half-Heusler MgCuSb [F-43m]
functional: PBEsol
average volume per atom: 19.5 Å^3/atom
lab value: volume 19.55 Å³/atom (diffraction)

NbTiCN [P2/m]
functional: HISS
calculated band gap: 0.00 eV

Hg3ZnTe4 [R3m]
functional: vdW-DF-cx
average volume per atom: 33.3 Å^3/atom

Tl₂SeSO₅ [No. 1]
functional: LDA
hole effective mass mh* harmonically averaged over directions: 1.869 mₑ